Relaxed structures from a DFT study of Se on O's site in Ga2O3 (C2/m); threefold (two octahedral Ga neighbors) O site, Se relaxed off the site

They can include metastable forms, forms that only their symmetry keeps from distorting, and reference structures, such as a clean host or a free molecule. Many lattices were held, and may come from another functional.

A supercell with the defect (36 Ga, 53 O and 1 Se atoms, charge +2), relaxed in r2SCAN:
90
Lattice="0 9.1397 0 7.5287 4.5699 -5.651 -10.8849 0 -5.6579" pbc="T T T"
Ga -2.882 4.632 -10.25
O -3.739 6.21 -10.032
O -3.705 12.188 -9.958
O -3.646 9.189 -9.903
Ga -2.656 7.663 -9.625
Ga -2.634 10.709 -9.624
O -5.936 4.597 -9.129
O -5.95 7.657 -9.111
O 0.217 9.09 -9.137
O -5.933 10.681 -9.068
O 0.297 12.116 -9.122
O -0.145 5.668 -8.778
Se -1.676 4.755 -8.232
O -2.192 7.703 -7.842
O -2.188 10.713 -7.829
Ga -5.432 4.616 -7.38
Ga -5.432 7.659 -7.361
Ga 0.653 9.101 -7.343
Ga -5.415 10.704 -7.312
Ga 0.692 12.123 -7.309
O -4.393 3.112 -7.054
Ga 0.755 6.041 -7.096
O -4.43 6.127 -7.082
O 1.684 7.585 -7.102
O 1.7 4.5 -6.983
O -4.454 9.176 -6.982
O 1.679 10.603 -7.045
Ga -8.645 1.517 -6.791
Ga -8.644 7.615 -6.804
Ga 3.61 4.54 -6.681
Ga -8.713 4.586 -6.716
Ga 3.61 7.62 -6.718
Ga -2.534 9.175 -6.686
Ga 3.593 10.633 -6.712
Ga -2.594 6.262 -6.572
Ga -2.552 2.921 -6.491
O -6.776 4.595 -6.073
O -6.765 7.597 -6.051
O -0.635 3.008 -5.96
O 5.502 4.567 -6.006
O 5.467 7.635 -6.019
O -0.652 9.139 -6.002
O 5.473 10.66 -5.992
O -6.747 1.541 -5.929
O -0.651 6.117 -5.896
O -8.796 9.135 -5.48
O -8.822 3.009 -5.274
O -2.718 4.546 -5.328
O -8.841 6.098 -5.307
O 3.398 6.096 -5.312
O 3.435 9.138 -5.336
O 3.42 12.179 -5.293
O -2.735 7.653 -5.244
O -2.725 10.625 -5.233
Ga -6.928 3.155 -4.779
Ga -6.93 9.032 -4.693
Ga -6.952 6.068 -4.638
Ga 5.247 6.145 -4.619
Ga -0.81 7.621 -4.554
Ga 5.328 9.167 -4.608
Ga -0.767 10.655 -4.578
Ga 5.266 12.177 -4.599
Ga -0.823 4.571 -4.523
O -5.086 2.998 -4.27
O 1.085 4.573 -4.255
O -5.033 6.06 -4.336
O 1.101 7.625 -4.282
O 1.115 10.665 -4.252
O -5.092 9.136 -4.218
Ga 2.093 3.058 -3.982
Ga -4.07 4.538 -3.992
Ga 2.082 6.096 -3.987
Ga 2.12 9.142 -4.031
Ga -4.066 1.49 -3.934
Ga -4.094 7.597 -3.948
O -1.202 9.145 -3.462
O -1.18 3.029 -3.419
O -1.194 6.1 -3.395
O 2.637 9.145 -2.276
O -3.572 1.497 -2.185
O 2.578 3.063 -2.2
O -3.576 4.551 -2.239
O 2.57 6.079 -2.224
O -3.579 7.595 -2.197
Ga -0.743 9.13 -1.714
Ga -0.704 3.025 -1.639
Ga -0.704 6.094 -1.623
O 0.301 1.485 -1.367
O 0.285 4.558 -1.356
O 0.298 7.636 -1.366

A supercell with the defect (64 Ga, 95 O and 1 Se atoms, charge +2), relaxed in r2SCAN:
160
Lattice="0 -12.1863 0 10.8849 0 5.6579 -2.7817 -6.0931 11.3065" pbc="T T T"
Ga 0.463 -12.135 1.061
O -0.301 -7.591 1.372
O -0.288 -4.531 1.392
Ga 0.692 -9.104 1.689
Ga 0.688 -6.066 1.657
Ga 0.724 -3.014 1.689
O 3.562 -7.651 2.181
O 3.552 -4.587 2.224
O 3.659 -1.594 2.185
O 3.208 -11.093 2.532
Se 1.676 -12 3.08
O 1.201 -6.062 3.424
O 1.16 -9.045 3.467
O 1.172 -3.026 3.483
Ga 4.014 -7.635 3.97
Ga 4.044 -4.601 4
Ga 4.055 -1.582 3.994
O -1.017 -13.656 4.22
Ga 4.118 -10.706 4.207
O 5.038 -9.158 4.214
O 5.061 -12.249 4.32
O 5.031 -6.128 4.26
O 5.05 -3.088 4.29
Ga 6.974 -12.212 4.605
Ga 6.961 -9.132 4.588
Ga 0.817 -7.543 4.605
Ga 6.947 -6.105 4.602
Ga 0.83 -4.588 4.603
Ga 6.96 -3.076 4.596
Ga 0.754 -10.481 4.733
Ga 0.799 -13.861 4.824
O 2.723 -13.749 5.34
O 8.861 -12.188 5.293
O 8.818 -9.124 5.282
O 2.709 -7.614 5.307
O 8.846 -6.094 5.297
O 2.713 -4.567 5.32
O 8.835 -3.053 5.296
O 2.714 -10.627 5.404
O 0.646 -12.193 5.966
O 6.755 -10.663 6
O 6.778 -7.614 5.992
O 0.663 -6.082 5.994
O 6.792 -4.574 6.004
O 6.781 -1.524 6.011
O 0.636 -9.09 6.06
O 0.648 -3.103 6.086
Ga 8.594 -10.617 6.704
Ga 8.671 -7.592 6.69
Ga 2.563 -6.086 6.711
Ga 8.684 -4.558 6.697
Ga 8.623 -1.536 6.707
Ga 2.544 -12.174 6.75
Ga 2.554 -9.116 6.758
Ga 2.587 -3.072 6.751
O 10.495 -10.554 6.932
O -1.667 -13.721 7.001
O 4.45 -12.175 7.048
O -1.68 -10.671 6.99
O 4.468 -9.134 7.028
O -1.707 -7.606 7.038
O 4.466 -6.085 7.044
O -1.702 -4.583 7.043
O 10.536 -1.538 7
O 4.474 -3.045 7.064
Ga 5.455 -13.698 7.33
Ga -0.699 -12.189 7.315
Ga -0.738 -9.135 7.331
Ga 5.466 -7.608 7.322
Ga -0.688 -6.097 7.277
Ga 5.477 -4.57 7.329
Ga -0.725 -15.254 7.362
Ga 5.454 -10.656 7.356
O 2.167 -13.709 7.864
O 8.32 -12.168 7.855
O 2.15 -10.658 7.894
O 8.28 -9.099 7.863
O 2.197 -7.598 7.872
O 8.318 -6.072 7.857
O 2.2 -4.576 7.902
O 8.31 -3.039 7.878
O -0.152 -6.09 9.029
O -0.209 -15.233 9.125
O 5.916 -13.7 9.108
O -0.234 -12.181 9.087
O 5.95 -10.663 9.115
O -0.224 -9.161 9.087
O 5.915 -7.613 9.104
O 5.916 -4.562 9.112
Ga 2.681 -13.69 9.621
Ga 8.785 -12.158 9.634
Ga 8.772 -9.095 9.632
Ga 2.701 -7.619 9.632
Ga 8.785 -6.06 9.632
Ga 8.819 -3.014 9.641
Ga 2.65 -10.662 9.661
Ga 2.678 -4.571 9.674
O 3.661 -12.174 9.931
O 9.792 -10.628 9.895
O 3.666 -9.152 9.919
O 9.783 -7.582 9.94
O 9.8 -4.546 9.946
O 3.637 -15.219 9.972
O 3.655 -6.09 9.98
Ga -0.551 -16.776 10.197
Ga -0.604 -13.685 10.243
Ga -0.544 -7.629 10.171
Ga 5.572 -15.223 10.259
Ga 5.573 -12.184 10.273
Ga -0.595 -10.664 10.266
Ga 5.569 -9.139 10.265
Ga 5.574 -6.09 10.258
O 7.476 -15.212 10.947
O 1.307 -13.679 10.903
O 1.338 -7.642 10.914
O 7.451 -6.08 10.945
O 7.469 -12.199 10.953
O 1.301 -10.672 10.958
O 7.455 -9.133 10.956
O 1.339 -16.761 11.052
O -0.703 -6.112 11.488
O -0.722 -15.284 11.703
O 5.386 -13.724 11.675
O -0.75 -12.196 11.656
O 5.406 -10.678 11.668
O -0.741 -9.124 11.663
O 5.383 -7.62 11.661
O 5.389 -4.549 11.662
Ga 1.174 -15.114 12.193
Ga 1.16 -9.194 12.34
Ga 7.271 -7.625 12.338
Ga 1.193 -6.21 12.276
Ga 7.283 -4.564 12.331
Ga 7.284 -13.718 12.363
Ga 1.132 -12.172 12.368
Ga 7.282 -10.669 12.363
O 2.999 -15.274 12.733
O 3.042 -12.206 12.67
O 3.073 -9.169 12.665
O 3.04 -6.092 12.737
Ga 4.075 -16.768 12.978
Ga 4.035 -13.731 12.969
Ga 4.063 -10.693 12.97
Ga 4.052 -7.639 12.977
O 6.951 -15.246 13.521
O 6.95 -12.197 13.515
O 6.947 -9.142 13.521
O 6.876 -6.093 13.469
O 4.52 -13.718 14.735
O 4.53 -10.688 14.744
O 4.525 -16.771 14.758
O 4.533 -7.637 14.751
Ga 7.348 -6.105 15.214
Ga 7.392 -15.259 15.307
Ga 7.395 -12.196 15.296
Ga 7.399 -9.138 15.304
O 8.395 -16.801 15.59
O 8.391 -13.731 15.585
O 8.391 -10.667 15.586
O 8.394 -7.593 15.586

A supercell with the defect (36 Ga, 53 O and 1 Se atoms, charge +2), relaxed in HSE06:
90
Lattice="0 9.1259 0 7.529 4.563 -5.6313 -10.8985 0 -5.6559" pbc="T T T"
Ga -2.883 4.623 -10.22
O -3.742 6.193 -10.024
O -3.709 12.172 -9.953
O -3.652 9.173 -9.891
Ga -2.673 7.648 -9.612
Ga -2.653 10.693 -9.609
O -5.923 4.592 -9.114
O -5.938 7.646 -9.095
O 0.228 9.073 -9.116
O -5.923 10.668 -9.051
O 0.296 12.1 -9.101
O -0.156 5.646 -8.741
Se -1.674 4.757 -8.209
O -2.222 7.69 -7.832
O -2.218 10.701 -7.817
Ga -5.432 4.609 -7.368
Ga -5.433 7.648 -7.348
Ga 0.656 9.083 -7.327
Ga -5.415 10.688 -7.299
Ga 0.69 12.104 -7.292
Ga 0.751 6.027 -7.069
O -4.44 6.118 -7.068
O 1.673 7.567 -7.079
O -4.402 3.107 -7.04
O 1.692 4.491 -6.96
O -4.465 9.162 -6.968
O 1.669 10.587 -7.029
Ga -8.663 1.515 -6.793
Ga -8.659 7.608 -6.805
Ga 3.606 4.53 -6.667
Ga -8.73 4.582 -6.715
Ga 3.607 7.605 -6.704
Ga -2.54 9.162 -6.683
Ga 3.587 10.614 -6.698
Ga -2.608 6.258 -6.553
Ga -2.563 2.91 -6.468
O -6.786 4.589 -6.078
O -6.778 7.59 -6.056
O -0.644 2.999 -5.956
O 5.498 4.559 -6.003
O 5.465 7.622 -6.012
O -0.661 9.124 -6.003
O 5.47 10.642 -5.983
O -6.758 1.541 -5.931
O -0.657 6.107 -5.884
O -8.808 9.124 -5.476
O -8.831 3.006 -5.265
O -2.727 4.535 -5.312
O -8.85 6.086 -5.295
O 3.402 6.087 -5.287
O 3.435 9.124 -5.316
O 3.423 12.162 -5.269
O -2.742 7.636 -5.226
O -2.734 10.607 -5.216
Ga -6.937 3.157 -4.788
Ga -6.937 9.015 -4.696
Ga -6.966 6.059 -4.629
Ga 5.253 6.135 -4.606
Ga 5.331 9.155 -4.591
Ga -0.764 10.639 -4.568
Ga 5.27 12.16 -4.584
Ga -0.825 4.565 -4.508
Ga -0.811 7.607 -4.541
O -5.096 2.993 -4.271
O -5.043 6.051 -4.335
O 1.103 7.613 -4.277
O 1.117 10.65 -4.252
O 1.086 4.568 -4.248
O -5.102 9.12 -4.218
Ga 2.086 3.054 -3.978
Ga -4.089 4.53 -3.993
Ga 2.077 6.087 -3.981
Ga 2.111 9.128 -4.029
Ga -4.086 1.487 -3.935
Ga -4.111 7.584 -3.948
O -1.181 9.131 -3.456
O -1.164 3.025 -3.411
O -1.18 6.089 -3.383
O 2.619 9.134 -2.278
O -3.601 1.492 -2.19
O 2.558 3.058 -2.198
O -3.604 4.54 -2.244
O 2.551 6.074 -2.22
O -3.607 7.58 -2.201
Ga -0.737 9.118 -1.711
Ga -0.698 3.022 -1.635
Ga -0.699 6.086 -1.616
O 0.298 1.485 -1.37
O 0.283 4.552 -1.351
O 0.296 7.626 -1.365

A supercell with the defect (36 Ga, 53 O and 1 Se atoms, charge +2), relaxed in PBEsol:
90
Lattice="0 9.148 0 7.5225 4.574 -5.6366 -10.8866 0 -5.6577" pbc="T T T"
Ga -2.889 4.636 -10.234
O -3.745 6.212 -10.013
O -3.65 9.196 -9.888
O -3.711 12.201 -9.937
Ga -2.664 7.667 -9.613
Ga -2.643 10.719 -9.613
O -5.951 4.602 -9.119
O -5.964 7.666 -9.103
O 0.201 9.099 -9.123
O -5.945 10.691 -9.059
O 0.279 12.132 -9.11
O -0.144 5.69 -8.777
Se -1.667 4.749 -8.216
O -2.188 7.706 -7.835
O -2.185 10.726 -7.821
Ga -5.434 4.621 -7.374
Ga -5.432 7.669 -7.357
Ga 0.651 9.109 -7.333
Ga -5.414 10.714 -7.308
Ga 0.685 12.137 -7.3
Ga 0.754 6.047 -7.089
O -4.438 6.134 -7.078
O 1.68 7.592 -7.096
O -4.398 3.116 -7.047
O 1.696 4.504 -6.975
O -4.457 9.185 -6.977
O 1.671 10.617 -7.039
Ga -8.647 1.517 -6.797
Ga -8.645 7.622 -6.807
Ga 3.606 4.543 -6.674
Ga -8.717 4.589 -6.717
Ga 3.606 7.626 -6.71
Ga -2.535 9.182 -6.686
Ga 3.587 10.643 -6.705
Ga -2.6 6.264 -6.569
Ga -2.56 2.921 -6.478
O -6.779 4.598 -6.068
O 5.499 4.571 -5.992
O -6.767 7.605 -6.048
O 5.463 7.642 -6.006
O -0.654 9.146 -5.994
O 5.468 10.669 -5.979
O -6.748 1.542 -5.928
O -0.639 3.01 -5.949
O -0.652 6.118 -5.888
O -8.799 9.147 -5.483
O -8.827 3.011 -5.278
O -2.725 4.55 -5.324
O -8.844 6.106 -5.308
O 3.393 6.101 -5.304
O 3.43 9.147 -5.33
O 3.415 12.19 -5.285
O -2.737 7.657 -5.241
O -2.729 10.631 -5.227
Ga -6.936 3.155 -4.774
Ga -6.927 9.045 -4.692
Ga -6.957 6.074 -4.633
Ga 5.241 6.15 -4.605
Ga 5.325 9.176 -4.595
Ga -0.767 10.663 -4.567
Ga 5.261 12.189 -4.585
Ga -0.826 4.574 -4.515
Ga -0.812 7.626 -4.545
O -5.09 2.998 -4.269
O -5.037 6.066 -4.335
O 1.1 7.631 -4.276
O 1.083 4.575 -4.248
O -5.089 9.14 -4.217
O 1.115 10.673 -4.245
Ga 2.088 3.059 -3.977
Ga -4.081 4.54 -3.99
Ga 2.076 6.099 -3.981
Ga 2.115 9.148 -4.026
Ga -4.073 1.49 -3.932
Ga -4.098 7.6 -3.946
O -1.21 9.152 -3.457
O -1.19 3.031 -3.415
O -1.202 6.104 -3.392
O 2.644 9.152 -2.275
O -3.564 1.497 -2.187
O 2.584 3.065 -2.198
O -3.57 4.554 -2.242
O 2.576 6.084 -2.221
O -3.57 7.6 -2.199
Ga -0.738 9.138 -1.712
Ga -0.702 3.028 -1.639
Ga -0.702 6.099 -1.623
O 0.3 1.488 -1.368
O 0.283 4.562 -1.356
O 0.297 7.642 -1.362
